Computed values

compound; space group; theory; volume [Å³ per atom]; lab value
InCrS3; Cmc21; r2SCAN+rVV10; 20.5; -
CoAs2; P21/c; r2SCAN; 15.3; volume 15.42 Å³/atom (diffraction)
Ca2Ni2Zn; Immm; r2SCAN; 18.9; -
V2CrFe; P4/mmm; r2SCAN; 12.7; -
Y3AgC; Pm-3m; r2SCAN; 23.5; -
Nb4C3As; P63/mmc; r2SCAN; 12.7; -
Mg2NbPd9; P4/mmm; r2SCAN; 15.2; -
AcMgHgH; P4/nmm; r2SCAN; 22.6; -